Computed values

Compound	Space group	System	Theory	Result	measured
KErO2	R-3m, #166	ε_[0001] = +1.6%, uniaxial	r2SCAN meta-GGA	largest spin moment on one atom 2.923 μB	-
LaCrCl2F4	I4/mmm, #139	+1% isotropic strain within the (001) plane	DFT (PBEsol)	largest spin moment on one atom 2.787 μB; magnetocrystalline anisotropy (positive for an easy axis) 0.005 meV/atom; magnetocrystalline anisotropy per volume (positive for an easy axis) 0.038 MJ/m³; orbital moment of the most magnetic element -0.045 μB; energy relative to the unstrained cell 2.211 meV/atom; mean in-plane stress, positive in tension 1.875 GPa	-
C12H10CuN12	P-1, #2	+1.5% isotropic strain within the (001) plane	PBE0-1/3	largest spin moment on one atom 0.786 μB	-
Rb2UBr6	Fm-3m, #225	+4.5% isotropic strain within the (001) plane	v2-sregTM	largest spin moment on one atom 2.096 μB	-
Ca2CrSbO6	C2/m, #12	parallel spin alignment	PBEsol+U	largest spin moment on one atom 2.619 μB	Ca2CrSbO6 (P21/c): ordered moment 2.564 μB (for Cr, 2 K, neutron powder diffraction)
GdBi2O4Cl	P4/mmm, #123	-3% isotropic strain within the (001) plane	LDA (VWN)	largest spin moment on one atom 6.893 μB	-
C12H16Cl2CuN4O2	P-1, #2	-	optPBE-vdW	largest spin moment on one atom 0.516 μB	-
NiCr2TiO6	R3	-	optB88-vdW	largest spin moment on one atom 2.733 μB	-
KYFeCl6	P312	-	DFT-LDA	largest spin moment on one atom 3.352 μB	-
CoSnO3	R-3	-3% uniaxial strain along [0001]	r2SCAN meta-GGA	largest spin moment on one atom 2.690 μB; energy relative to the unstrained cell 6.037 meV/atom; uniaxial stress, positive in tension -5.353 GPa	-
KNaMnH6	P42/mmc, #131	-	DSH	largest spin moment on one atom 3.721 μB	-
Na2RuBr6	R-3, #148	-	PBEsol+SOC	largest spin moment on one atom 1.321 μB; largest orbital moment on one atom, in size 0.247 μB	-
AgNaVF6	F-43m, #216	-	r2SCAN meta-GGA	largest spin moment on one atom 1.019 μB	-
OsHBr2Cl4	C2/m	-3% biaxial strain in the (100) plane, other dimensions held	HSE06+D3	largest spin moment on one atom 2.084 μB; energy relative to the unstrained cell 4.419 meV/atom; mean in-plane stress, positive in tension -0.839 GPa	-
Ba3HfMn2O9	P-3m1, #164	+1.5% shear deformation between [0001] and [11-20]	TASK	largest spin moment on one atom 3.083 μB	-
KMnBiCl6	P312	spins alternating (10-10) planes	HSE06 hybrid DFT	largest spin moment on one atom 4.577 μB	-